Rb2PbO3 [Cmc21], -3% biaxial strain in the (001) plane, other dimensions held | HSE06@PBE | calculated band gap: 2.77 eV
Bi₂S₃, 2D sheet | r²SCAN | mean distance to the nearest neighbour: 2.781 Å | height between the outermost atoms: 6.608 Å | lattice constant a: 4.028 Å | mean distance from the S site to its first shell of neighbours: 2.858 Å
BaAgAs [P6₃/mmc] | PBE+D4 | volume: 27.8 Å³ per atom [experiment: volume 27.32 Å³/atom (diffraction)]
Pb₂ZrTiO₆ [Amm2] | GGA-PBEsol | energy of formation: -2.45 eV per atom
YTaO₄ [Cmmm] | r²SCAN | volume: 13.3 Å³ per atom [experiment: YTaO4 (P2/c): volume 12.25 Å³/atom (diffraction)]
Ga₅C₃N [P6₃mc] | PET-OMat-S (machine-learned potential) | shear modulus (Hill average): 91.80 GPa | Young's modulus (Hill average): 222.3 GPa | elastic constant C11: 284.9 GPa | elastic constant C12: 89.68 GPa | elastic constant C13: 48.26 GPa | elastic constant C33: 225.9 GPa
CdCl2-type NiCl2 [R-3m], +2% biaxial strain in the (0001) plane, other dimensions held | LDA | lowest optical phonon at the zone centre (negative if imaginary): 180.3 cm⁻¹
V₂STe₂ [P6̄m2], treated as non-magnetic | WC | density of states within about 0.4 eV of the Fermi level: 1.034 states/eV per atom
HgF2 [Fm-3m] | revPBE+D3 | bulk modulus: 119 GPa [experiment: bulk modulus 94.4 GPa (powder, high-pressure X-ray diffraction)]
GaSc3N4 [Pmm2], at 2 GPa | GGA-PBE | lattice constant a: 3.610 Å | lattice constant b: 4.502 Å | lattice constant c: 6.351 Å | density: 4.192 g/cm³ | mean distance to the nearest neighbour: 2.073 Å | shortest distance from Sc to its first shell of neighbours: 2.065 Å
SnGeSeS₃ [P1] | GW (G0W0 from PBE) | calculated smallest direct gap: 2.879 eV
CuPt-ordered In₂PAs, (101̄0) biaxial strain, ε = -1.5% | GFN1-xTB (tight binding) | energy relative to the unstrained cell: 3.271 meV/atom | mean in-plane stress, positive in tension: -1.290 GPa
Zr₂HfO₆ [Immm] | GGA-PBEsol | volume: 10.7 Å³ per atom
Li₂Ca₄ZnCd [R3̄m] | PBE+D3 | volume: 27.1 Å³ per atom
GaHfN₂F [P6̄m2] | GGA-PBE | energy of formation: -1.12 eV per atom
Cs₂LiBiI₆ [P4/mmm] | PET-OMat-S (machine-learned potential) | volume: 48.3 Å³ per atom